Computed values

## monoclinic bismuth arsenate in P21/m, no. 11, (010) surface
r2SCAN+D4 results
surface energy γ: 0.53 J m-2

## orthorhombic K3N3S in Pnma, no. 62
r2SCAN+rVV10 results
cell volume per atom: 27.4 Å^3/atom

## Ag12TcAs3Se16 in Cm, (11-1) surface
r2SCAN+rVV10 results
remark: perhaps lowered by a distortion
surface energy γ: 0.41 J m-2

## orthorhombic antimony trioxide in Pccn, no. 56
r2SCANh results
computed energy band gap: 3.26 eV
lab value: optical gap = 3.3 eV (orthorhombic)

## orthorhombic CoHPO3·H2O in Ama2, no. 40
r2SCAN+U+rVV10 results
largest site-resolved magnetic moment: 2.62 μ_B
μ0M: 0.00 T
energetic preference for ferromagnetism over the lowest-lying alternative ordering: -4 meV per magnetic atom

## tetragonal bismuth stannate in P41212, no. 92
HSE06 results
computed energy band gap: 3.72 eV
lab value: Bi2Sn2O7 (phase not stated): optical gap = 2.75 eV (Tauc plot, hydrothermal powder, UV-vis diffuse reflectance)

## IrIn3 in I-4
r2SCAN results
D_calc: 10.68 g/cm3
E_hull (compound itself excluded from the hull): 94 meV atom⁻¹
cohesive energy: 3.75 eV/atom
electronic density of states at the Fermi level N(EF): 0.54 per eV per atom

## n = 2 Ruddlesden–Popper O7Sr3Ti2
r2SCAN results
cell volume per atom: 12.9 Å^3/atom
lab value: volume = 12.92 Å³/atom (diffraction)